{"formula": "Ga1 In3 O16 Ta4", "sg": "C2", "xc": "HSEsol", "calculated bandgap [eV]": 5.15}
{"formula": "L12 Ni3Sn", "sg": "Pm-3m", "case": "-1.2% uniaxial strain along [001]", "xc": "HSE06", "calculated bandgap [eV]": 0.00, "expt.": "unstrained Ni3Sn (P63/mmc): band gap 0 eV (a metal, no gap)"}
{"formula": "Ga2 N7 Sc3 Y2", "sg": "R3m", "case": "(0001) in-plane biaxial strain of -2.4%", "xc": "EV93", "calculated bandgap [eV]": 0.53}
{"formula": "ZrSn3S5Te3", "sg": "P3m1", "case": "at 1.5 GPa", "xc": "HSE06+D3(BJ)", "calculated bandgap [eV]": 0.00}